Computed values

1. cubic Li3Ga (Fm-3m, #225): DFT-r2SCAN volume 15.9 Å³ per atom
2. L12 TiPt3 (Pm-3m, #221): MACE-MPA-0 (machine-learned potential) volume 15.3 Å³ per atom; vs experiment: volume = 14.80 Å³/atom (diffraction)
3. orthorhombic AgTaWMo (Cmm2, #35): EAM (force field) volume 16.9 Å³ per atom
4. monoclinic ordered Sn0.75Ge0.25Se (Pm, #6), -2.25% uniaxial strain parallel to [010]: r²SCAN+rVV10 volume 26.3 Å³ per atom
5. rhombohedral ordered InAs0.8Sb0.2 (R3m, #160): PET-OMAD-S (machine-learned potential) volume 29.5 Å³ per atom
6. Ga7P3As3Sb (R3m), +2.4% uniaxial strain along [0001]: MACE-MPA-0 (machine-learned potential) volume 23.5 Å³ per atom
7. triclinic MgCd3Zn2Se6 (P1, #1): r²SCAN+rVV10 volume 25.9 Å³ per atom
8. Cu3SbS4 (P-43m): DFT-HSE06 volume 19.7 Å³ per atom; vs experiment: Cu3SbS4 (I-42m): volume = 19.55 Å³/atom (diffraction)
9. tetragonal LaAu2Cd2 (I4/mmm, #139): DFT-HSE06 volume 23.7 Å³ per atom
10. monoclinic Cu2HgIn2SeS4 (Cm, #8): DFT-HSE06 volume 23.0 Å³ per atom
11. MgZn3SeSTe2 (Pm): MACE-MPA-0 (machine-learned potential) volume 26.7 Å³ per atom
12. Zr2InN MAX phase, +0.75% uniaxial strain parallel to [0001]: DFT-PBEsol volume 17.1 Å³ per atom
13. Hf2AsP (R3m): DFT-r2SCAN volume 18.8 Å³ per atom
14. orthorhombic LaInOSe2 (Aem2, #39): r²SCAN+D3(BJ)-ATM volume 22.9 Å³ per atom
15. rhombohedral Y2IrNi3 (R-3m, #166): DFT-r2SCAN volume 15.8 Å³ per atom
16. cubic RuSi2 (Fm-3m, #225): DFT-PBEsol volume 14.9 Å³ per atom